DFT results

formula & space group & system & functional & remark & highest-frequency Γ mode without LO–TO splitting [cm^-1] & measured \\
\hline
NaI & Fm-3m & at 0.5 GPa & PET-OMAD-S (machine-learned potential) & without LO-TO splitting & 122 & NaI (Fm-3m): highest zone-centre phonon 115 cm⁻¹ (film, far-infrared transmission) \\
ordered MoSb0.5P0.5 & P-6m2 & - & PET-MAD-S 1.6 (machine-learned potential) & without LO-TO splitting & 381 & - \\
cristobalite-type boron phosphate & I-4 & - & DFT-LDA & without LO-TO splitting & 1113 & - \\
NbRu3Al2 & P-3m1 & - & PET-OMAD-S (machine-learned potential) & without LO-TO splitting & 320 & - \\
carbon (C) & Fd-3m & - & DFT (PBEsol) & without LO-TO splitting & 1309 & highest zone-centre phonon 1332 cm⁻¹ (diamond, single crystal, Raman) \\
silver subfluoride (Ag2F) & P-3m1 & - & MACE-MPA-0 (machine-learned potential) & without LO-TO splitting & 245 & - \\
ordered In0.5Sc0.5N & P-4m2 & - & DFT (PBEsol) & without LO-TO splitting & 589 & - \\
ringwoodite (magnesium orthosilicate) & - & at 5 GPa & DFT (PBEsol) & without LO-TO splitting & 834 & Mg2SiO4 (spinel, Fd-3m) at ambient pressure: highest zone-centre phonon 837 cm⁻¹ (powder, micro-Raman) \\
half-Heusler LuNiSb & F-43m & - & DFT (PBEsol) & without LO-TO splitting & 196 & - \\
Ca2Sb & I4/mmm & - & DFT (PBEsol) & without LO-TO splitting & 224 & - \\
GaBP2 & P-4m2 & - & DFT (PBEsol) & without LO-TO splitting & 676 & - \\
reidite (zirconium orthosilicate) & I41/a & - & PET-OMAD-S (machine-learned potential) & without LO-TO splitting & 867 & highest zone-centre phonon 887 cm⁻¹ (298 K, Raman) \\
Heusler ScAu2Al & - & - & DFT (PBEsol) & without LO-TO splitting & 238 & - \\
wurtzite zinc sulphide & - & - & PW91 & without LO-TO splitting & 327 & ZnS (F-43m): highest zone-centre phonon 278 cm⁻¹ (at 16 K, by Raman scattering) \\
Cd2ZnSe3 & I-4m2 & - & DFT (PBEsol) & without LO-TO splitting & 205 & - \\
TiRuCN & P3m1 & - & r2SCAN meta-GGA & without LO-TO splitting & 746 & - \\
lonsdaleite silicon & - & +0.75% shear strain between [1-100] and [11-20] & GFN1-xTB (tight binding) & without LO-TO splitting & 440 & unstrained Si (4-layer polytype, P63/mmc): highest zone-centre phonon 516 cm⁻¹ (powder, Raman at room temperature) \\
TaMoC2 & P-3m1 & on the lattice of TaNbC2 & PET-OMAD-S (machine-learned potential) & without LO-TO splitting & 639 & - \\
famatinite-type In0.25Ga0.75P & I-42m & - & DFT (PBEsol) & without LO-TO splitting & 381 & - \\
NaHg2 & Fd-3m & - & DFT (PBEsol) & without LO-TO splitting & 141 & - \\
Cd2HgSeTe2 & I-4m2 & - & Stillinger-Weber (force field) & without LO-TO splitting & 239 & - \\
KNaTe & P4/nmm & - & PET-OMat-S (machine-learned potential) & without LO-TO splitting & 181 & - \\
beryllium carbide (Be2C) & Fm-3m & at 20 GPa & DFT (PBEsol) & without LO-TO splitting & 784 & - \\
rock-salt zirconium monocarbide & - & - & MACE-MPA-0 (machine-learned potential) & without LO-TO splitting & 359 & zone-centre TO phonon 13 THz (zone-centre optical mode, TO and LO not distinguished) \\
Cs2GeH6 & Fm-3m & - & DFT (PBEsol) & without LO-TO splitting & 1627 & - \\
D022 TaNi3 & - & - & DFT (PBEsol) & without LO-TO splitting & 254 & - \\
IrAu & Pm-3m & - & DFT (PBEsol) & without LO-TO splitting & 179 & - \\
YTlS2 & R-3m & - & PET-OMAD-S (machine-learned potential) & without LO-TO splitting & 265 & - \\
β-tin & - & +1.6% biaxial strain in the (001) plane & WC & without LO-TO splitting & 116 & unstrained Sn (β-Sn, I41/amd): highest zone-centre phonon 132.5 cm⁻¹ (Γ5 mode, neutron scattering) \\
zinc-blende Si0.5Ge0.5 & F-43m & -1.6% biaxial strain in the (001) plane & Tersoff (force field) & without LO-TO splitting & 461 & Si0.5Ge0.5 (diamond-type random alloy, Fd-3m): highest zone-centre phonon 490 cm⁻¹ (film, 300 K, Raman scattering) \\
WRuGe2 & Fm-3m & - & DFT (PBEsol) & without LO-TO splitting & 211 & - \\
TiHfCN & P4/mmm & - & r2SCAN meta-GGA & without LO-TO splitting & 639 & - \\